{"compound": "CAsF5N2OSe2", "space_group": "P21/c", "method": "HSE06+D3", "volume [Å^3/atom]": 15.5}
{"compound": "La3Pd4Cu4", "space_group": "Immm, No. 71", "method": "HSE06", "volume [Å^3/atom]": 19.9}
{"compound": "Cs2RbKCd4Sb4", "space_group": "C2/m, No. 12", "system": "at 6 GPa", "method": "PET-OMat-S (machine-learned potential)", "volume [Å^3/atom]": 29.5}
{"compound": "C18H14N2S4", "space_group": "P2_1/c, No. 14", "system": "-1% biaxial strain in the (100) plane", "method": "r2SCAN+D3(BJ)", "volume [Å^3/atom]": 10.8, "experiment": "unstrained C18H14N2S4 (P21/c): volume 11.28 Å³/atom (295 K, diffraction)"}